AlC₂GeTi₄ [P6̄m2] by GGA-PBEsol → electronic density of states near the Fermi level (within about 0.2 eV) 0.396 states/eV per atom
PbCaNb2O6 [P4/mmm] by r²SCAN → electronic density of states near the Fermi level (within about 0.2 eV) 0.320 states/eV per atom
AuNiPb₄ [I422] by GGA-PBE → electronic density of states near the Fermi level (within about 0.2 eV) 0.560 states/eV per atom
Ti3HfCN3 [Amm2], +2.25% biaxial strain in the (100) plane by LDA → electronic density of states near the Fermi level (within about 0.2 eV) 0.377 states/eV per atom
SnNbMoSe6 [P3m1], at 2 GPa by SCAN → electronic density of states near the Fermi level (within about 0.2 eV) 0.379 states/eV per atom
BaPd₂Sb₂ [P4/mmm], (001) plane strained biaxially by -1% by GGA-PBEsol → electronic density of states near the Fermi level (within about 0.2 eV) 0.446 states/eV per atom, ΔE vs. the undeformed cell 2.025 meV per atom, half-trace of the in-plane stress tensor (compression negative) -1.218 GPa
Fe₃Ga [Fm3̄m], in the Fe₃Si lattice by r²SCAN → electronic density of states near the Fermi level (within about 0.2 eV) 0.794 states/eV per atom, average v_F 3.351 10⁵ m/s, spin polarization P close to the Fermi level -51.39 %, largest on-site spin moment 2.466 Bohr magnetons; vs lab value: unstrained Fe3Ga (Fm-3m): ordered moment 1.7 μB (for Fe)
TaNbN2 [C2/m], at 3 GPa by GGA-PBE → electronic density of states near the Fermi level (within about 0.2 eV) 0.363 states/eV per atom